Simulation summary

When Ba6La2Al4O15 (space group Cc) is calculated with DD-RSH-CAM with spin-orbit coupling, the theoretical lowest direct band-to-band transition energy minus band gap in DD-RSH-CAM is 0.04 eV.
When CoTi₂Si₂ (space group C2/m) is calculated with r²SCAN, the K0 is 167 GPa.
When the (20-1) surface of Sb2AsSe2 (space group C2/m) is calculated with r²SCAN, the ionization potential is 4.49 eV.
When Rh₄₈W₂₃Ge (space group Pm) is calculated with r²SCAN, the formation energy is -0.26 eV per atom.
We ran r²SCAN with spin-orbit coupling on Ga₇Bi₂₄LuO₄₈ (space group Cm) and found that its Rashba character of the spin texture around the conduction band minimum in r²SCAN is 54 %, its single-axis share of the spin texture at the conduction band minimum in r²SCAN is 98 %, its r2SCAN overall share of conduction-band-edge spins along a single axis is 97 % and its valley splitting energy at the top of the valence band with the r2SCAN meta-GGA is 0.000 meV.
When MoPt₁₅Se₁₆ (space group Fmm2) is calculated with r²SCAN, the modulus of rigidity (G) is 23 GPa and the modulus of elasticity in tension is 65 GPa.
We ran r²SCAN+rVV10 on CdAl2Se4 (space group Fd-3m) and found that its mean atomic volume is 22.6 Å³/atom. In experiments on CdAl2Se4 (I-4), the volume is 25.20 Å³/atom (diffraction).
When 15R-ZnS (space group R3m) is calculated with HSE06, the net magnetization is 0.00 μ_B/atom.
When a (010)-oriented post-perovskite IrNaO₃ surface is calculated with PBEsol, the surface energy is 0.67 J/m².
We ran r²SCAN on SnCu₂Se₂S (space group Cc) and found that its net magnetization is 0.00 μ_B/atom.
When Y₄Ge₃ (space group I-43d) is calculated with PBEsol, the net magnetization is 0.00 μ_B/atom.
When ZnO (space group F-43m) is calculated with HSE06+D3, the net magnetization is 0.00 μ_B/atom. When ZnO (P63mc) is measured, the saturation moment per atom is 0.0045 μB (298 K, defect-induced magnetism, 480 nm thick film, maximum versus thickness; bulk is diamagnetic, SQUID magnetometry).
When CdIBr (space group R3m) is calculated with r²SCAN+rVV10, the net magnetization is 0.00 μ_B/atom.
When Co2TaTe2 (space group Pbam) is calculated with r²SCAN+rVV10, the mean atomic volume is 19.6 Å³/atom.
We ran PBEsol on Pt₃MoSi₄ (space group Pnma) and found that its K0 is 210 GPa.
We ran r²SCANh on NbZr₇Pb₈O₂₄ (space group Pm-3m) and found that its theoretical Eg is 0.00 eV.